First-principles data

LDA gives FeB in Cmcm (+1% uniaxial strain along [010]) a density of states within about 0.2 eV of the Fermi energy of 0.850 states/eV per atom, a mean Fermi velocity ⟨vF⟩ of 2.379 10⁵ m/s, a spin polarization around the Fermi energy of -56.24 %, a highest spin moment of any atom of 1.131 Bohr magnetons, a magnetocrystalline anisotropy energy (positive for an easy axis) of 0.024 meV per atom and a MCA energy density (+ easy axis, − easy plane) of 0.491 MJ/m³. Experiment gives unstrained FeB (Pnma) an ordered moment of 1.1 μB (for Fe, 4 K, magnetisation) and a magnetic anisotropy constant of 0.4 MJ/m³ (an effective constant for the orthorhombic crystal, at room temperature). r2SCAN predicts that Cu2TlAlSe4 in Aem2, No. 39 has a mean atomic volume of 23.7 Å3/atom. EV93 gives C14H20CuF12N2O2 in P2/c, No. 13 a highest spin moment of any atom of 0.566 Bohr magnetons. rMS-RPBEl predicts that Mo2WMn6Si3 in C2/m, No. 12 (remark: doubtful: it includes the strain energy of another functional's geometry) has a heat of formation of -0.21 eV atom⁻¹.